Simulation summary

DFT-LDA predicts that Al₂SbBi (R3m) has a lowest optical phonon at the zone centre (negative if imaginary) of 38.76 cm⁻¹.
DFT-LDA predicts that CuAlCl₂Br₂ (Cm) (remark: doubtful) has a hole mass (harmonic mean over directions) of 2.241 m_e.
r²SCAN predicts that Pb₂Sn₂TeSSe₂ (P4/mmm) has a lattice constant a of 4.357 Å, a lattice constant c of 36.87 Å, a density of 6.901 g/cm³, a mean distance to the nearest neighbour of 3.009 Å, a shortest distance from Pb to its first shell of neighbours of 2.892 Å and a longest distance from Pb to its first shell of neighbours of 3.232 Å.
GGA-PBE predicts that Ba₂SrZr₃O₉ (Cmmm) (remark: doubtful) has a hole mass (harmonic mean over directions) of 1.287 m_e.
r²SCAN predicts that GeSiO4 (C2221) has an electron effective mass of 0.51 m_e.
r²SCAN gives a nanosheet of ZrSn₃S₈ (+1.2% biaxial strain in its plane) a mean distance to the nearest neighbour of 2.578 Å, a height between the outermost atoms of 2.937 Å, a shortest distance from Zr to its first shell of neighbours of 2.576 Å and a longest distance from Zr to its first shell of neighbours of 2.630 Å.
RPBE gives BaSrHfZrO₆ (P2/m) (at 2 GPa) (remark: doubtful) a hole mass (harmonic mean over directions) of 1.408 m_e.
SCAN gives LiF₂H (R3̄m) a volume of 8.1 Å³/atom.
GGA-PBE predicts that Ba₂HfO₄ (I4/mmm) (at 12 GPa) has a volume of 15.7 Å³/atom.
rSCAN predicts that PtVSi (P63/mmc) (+0.75% biaxial strain in the (0001) plane) has a density of states within about 0.2 eV of the Fermi level of 0.586 states/eV per atom, a spin polarisation near the Fermi level of 40.65 % and a largest spin moment on one atom of 2.073 μB.
WC gives ReO3-type AlF₃ (-1% biaxial strain in the (001) plane) an electron effective mass of 0.64 m_e.
GGA-PBE predicts that Fe₂Ni (P3̄m1) has a magnetic moment of 1.91 μB/atom.
PET-OMat-S (machine-learned potential) predicts that cubic LaAlO3 (Pm-3m) (-0.8% uniaxial strain along [111]) has a volume of 11.0 Å³/atom. Experimentally, unstrained LaAlO3 (Pm-3m) has a volume of 11.08 Å³/atom (diffraction).
DFT-LDA predicts that Hf5C3Ta2 (C2/m) (at 3 GPa) has a volume of 14.9 Å³/atom.
MACE-MPA-0 (machine-learned potential) gives Ba₃ZrNb₂O₉ (P3̄m1) a volume of 14.7 Å³/atom.
PET-OMat-S (machine-learned potential) predicts that ZnGeN₂ (R3m) has an elastic constant C44 of 69.00 GPa, a Poisson's ratio (Hill average) of 0.268, a longitudinal speed of sound in a polycrystal of 6.534 km/s, a transverse speed of sound in a polycrystal of 3.681 km/s and an elastic Debye temperature of 533.3 K.